First-principles data

## ordered Sn0.5Si0.125Ge0.375 (R3m)
r2SCAN-L results
remark: doubtful: it includes the strain energy of another functional's geometry
formation energy: 0.11 eV per atom

## BaBiF6 (R-3m), under 2 GPa
PBEsol+D3 results
electronic DOS in a window of about ±0.2 eV centered on the Fermi energy: 0.431 states/eV per atom

## SnGe3Si6 (I-4m2)
PET-OMAD-S (machine-learned potential) results
volume per atom: 22.0 A^3/atom

## Na2FeGeS4 (C2), spins up-up-down
r²SCAN results
magnetization M: 0.17 Bohr magnetons per atom

## C14H4S12 (P21)
r2SCAN+D3(BJ) results
calculated band gap E_g: 1.37 eV

## Al6N5As (R3)
r²SCAN results
volume per atom: 12.0 A^3/atom

## Cu2CrGaO4 (P-3m1), parallel magnetic moments
DFT-LDA results
magnetization M: 0.38 Bohr magnetons per atom

## C10H6Te2 (P-1), biaxially strained by -2.4% in the (001) plane
HSE06+D3 results
calculated smallest direct gap: 2.827 eV
hole effective mass (harmonic mean over directions): 1.655 m0

## MnSnF6 (P-1)
GGA-PBEsol results
remark: doubtful
calculated band gap E_g: 1.04 eV

## silver zinc tin sulfide (P-42c)
LAK results
calculated band gap E_g: 1.13 eV

## Cs2HfF4Br2 (C2/m), biaxially strained by +3% in the (001) plane
HSE results
calculated smallest direct gap: 6.265 eV

## Sc2MnPt9 (I4/mmm), I4/mmm ordered phase, 56% dissimilar pairs
GGA-PBEsol results
electronic DOS in a window of about ±0.4 eV centered on the Fermi energy: 0.689 states/eV per atom
DOS spin polarization near E_F: 16.39 %
highest spin moment of any atom: 3.779 μ_B
ΔE relative to the P4/mmm configuration: 2.028 meV per atom

## Si6CSn4Ge (P1)
DFT-LDA results
electronic DOS in a window of about ±0.4 eV centered on the Fermi energy: 0.083 states/eV per atom

## Cu5PO4Te (P4/nmm)
MACE-MPA-0 (machine-learned potential) results
remark: without LO-TO splitting
highest optical phonon frequency at Γ: 929 cm-1

## WV2Se4Te2 (P3m1), spins ferromagnetic
MVS results
electronic DOS in a window of about ±0.2 eV centered on the Fermi energy: 0.261 states/eV per atom
DOS spin polarization near E_F: -30.09 %
highest spin moment of any atom: 1.087 μ_B

## Al6Se5S (P3m1), biaxially strained by +3% in the (0001) plane
EV93 results
hole effective mass (harmonic mean over directions): 0.660 m0

## InSbTe2 (Fd-3m)
GGA-PBEsol results
formation energy: -0.17 eV per atom

## boron monoselenide (Fmm2)
HSE06+D3 results
calculated band gap E_g: 2.86 eV

## Hf4ZrS9Te (P3m1)
HSE06+D3(BJ) results
remark: doubtful: it includes the strain energy of another functional's geometry
formation energy: -1.76 eV per atom

## SnTeS4 (P2/m), strained +4.5% in shear between [100] and [010]
N12 results
average electron effective mass: 0.51 m0

## Mg2Cd4Se4TeS (Cm)
GGA-PBEsol results
crystal density: 4.828 g/cc
mean nearest-neighbor separation: 2.567 Å
a: 7.423 Å
b-axis lattice constant: 12.87 Å
c: 7.421 Å
conventional unit cell angle β: 109.0 deg

## Mg4SSe3 (Amm2), +3.6% biaxial strain in the (001) plane
GGA-PBEsol results
volume per atom: 25.5 A^3/atom

## BaZrPd2Sb2 (P-3m1)
SCAN results
calculated band gap E_g: 0.00 eV

## SrLaFeSnO6 (Pc)
r²SCAN results
remark: not the ground state
isotropic shear modulus μ (Hill approximation): 79.04 GPa
Young's modulus (Voigt–Reuss–Hill average): 204.9 GPa
highest spin moment of any atom: 4.056 μ_B
Poisson's ratio (Hill): 0.296
longitudinal wave velocity of the polycrystalline aggregate: 6.500 km s⁻¹
transverse sound velocity v_t of the polycrystalline aggregate: 3.499 km s⁻¹

## α-cristobalite SiO2 (P41212)
CHGNet 0.3.0 (machine-learned potential) results
volume per atom: 15.5 A^3/atom
lab value: volume 14.27 Å³/atom (296 K, diffraction)

## CdPtSn (F-43m), using the MgPtSn cell parameters
HSE results
bulk elastic modulus: 131 GPa

## cubic perovskite TlNiF3
GGA-PBEsol results
volume per atom: 13.3 A^3/atom

## C6H7FO3 (P1), at 2 GPa
HSE06+D3 results
average electron effective mass: 2.06 m0

## CuTi4Al5 (P4/mmm)
TASK results
electronic DOS in a window of about ±0.2 eV centered on the Fermi energy: 0.590 states/eV per atom

## cytosine monohydrate (C4H7N3O2)
r2SCAN+rVV10 results
volume per atom: 8.6 A^3/atom
lab value: volume 8.75 Å³/atom (100 K, diffraction)

## CoPb8 (P-62m)
PET-OMat-S (machine-learned potential) results
single-crystal elastic constant C44: 13.33 GPa
Poisson's ratio (Hill): 0.448

## CaCrF6 (R-3m)
mBEEF results
volume per atom: 11.9 A^3/atom
lab value: CaCrF6 (R-3): volume 14.54 Å³/atom (diffraction)